First-principles data

Li₂MgTiSe₄ (P2/m) (constrained to the Li₂MgZrSe₄ lattice) was studied in hybrid DFT (HSE06), where its calculated bandgap energy equals 0.94 eV.
Within DD-RSH-CAM, NaPtO6I (P312) is found to have a calculated bandgap energy of 5.51 eV.
D022 NbPd₃ ((110)-plane biaxial strain: -1.5%) was studied in optB86b-vdW, where its calculated bandgap energy equals 0.00 eV.
HfZr₂C₃ (P3m1) was studied in DFT (r2SCAN), where its calculated bandgap energy equals 0.65 eV.
Within DD-r2SCANH, rock-salt baria (Fm3̄m) ((110)-plane biaxial strain: -0.5%) is found to have a calculated bandgap energy of 4.11 eV. As measured, unstrained BaO (rocksalt, Fm-3m) has a band gap of 4.0 eV.
Within SCAN+rVV10, Hf₃ZrCN₃ (Pmmm) is found to have a calculated bandgap energy of 0.00 eV.
Within HSE12, Sr2WO5 (C2/c) is found to have a calculated bandgap energy of 4.35 eV. In the lab, Sr2WO5 (Pna21) shows a band gap of 4.0 eV (powder, UV-vis diffuse reflectance).
Within DFT (r2SCAN), HfScCu (I4mm) (on the lattice of HfTiCu) is found to have a calculated bandgap energy of 0.00 eV.
delafossite AgAlO2 (R-3m) (at 6 GPa) was studied in hybrid DFT (HSE06), where its calculated bandgap energy equals 2.93 eV. In the lab, AgAlO2 (3-layer polytype, R-3m) at ambient pressure shows a band gap of 3.2 eV (powder, diffuse reflectance).
RhSn₂ (I4/mcm) ((110)-plane biaxial strain: +3%) was studied in hybrid DFT (HSE06), where its calculated bandgap energy equals 0.00 eV. In experiments on unstrained RhSn2 (C16, I4/mcm), the band gap is 0 eV (a metal, no gap).
Within HSEsol, TiNb2Ga (P42/mmc) (on the lattice of TiNb2Sn) is found to have a calculated bandgap energy of 0.00 eV.
Sn₂SiS₃Se₃ (P3m1) (constrained to the Sn₂GeS₃Se₃ lattice) was studied in r2SCAN+D3(BJ)-ATM, where its calculated bandgap energy equals 0.82 eV.